First-principles data

ordered Rb0.5K1.5S (space group P-4m2) | r²SCAN | ρ: 2.095 g cm⁻³ | average nearest-neighbor distance ⟨d$_{NN}$⟩: 3.240 Å | lattice parameter a: 5.308 Å | unit-cell edge length c: 7.506 Å | average distance from the S site to its 8 nearest neighbors: 3.251 Å
orthorhombic tridymite (SiO2) (space group C2221), -0.8% uniaxial strain along [100] | HSE06 | calculated smallest direct gap: 7.432 eV | strain energy per atom: 0.167 meV/atom | applied uniaxial stress (σ > 0 for tension): -0.439 GPa; vs experiment: unstrained SiO2 (P42/mnm): optical gap 8.75 eV (single crystal, 290 K, optical absorption threshold)